Simulation summary

* tetragonal CuGaS2 in #115, at the lattice parameters of CuGaSe2: QSGW calculated band gap 1.72 eV; vs lab value: unstrained CuGaS2 (chalcopyrite, I-42d): band gap 2.4 eV (300 K)
* SrBe2P2 in I4/mmm: GGA-PBEsol CBM effective mass 0.38 mₑ
* La2AsSe in P4/mmm: PET-OMat-S (machine-learned potential) E_form -1.83 eV/atom
* cubic CsTaO3: r²SCAN50 calculated band gap 6.05 eV
* NbIrTiAl in F-43m: HSE (remark: not the ground state) mean atomic volume 15.6 Å3/atom
* YGe2NbO8 in I-4m2: mBJ hole effective mass mh* harmonically averaged over directions 3.443 mₑ
* YGaCO in R-3m, -4.5% uniaxial strain along [1-100], other dimensions held: TPSS calculated direct gap Eg,dir 1.526 eV
* cubic IrAgCuAl in #216: HSE (remark: without LO-TO splitting) highest Γ-point phonon frequency 275 1/cm
* Zn3SiAl in P63mc, on the lattice of Zn3GaAl: LDA calculated band gap 0.00 eV
* cubic Sr2ZnSeO6 in #225: PBEsol+D3(BJ) E_form -2.01 eV/atom
* tetragonal Sn2GeSi in #115, at a pressure of 8 GPa: SOGGA mean atomic volume 24.7 Å3/atom
* Pd2In in Fd-3m: TPSS E_form -0.21 eV/atom; vs lab value: Pd2In (Pnma): formation enthalpy -181.2 kJ/mol (powder, 320 K, liquid-tin solution calorimetry)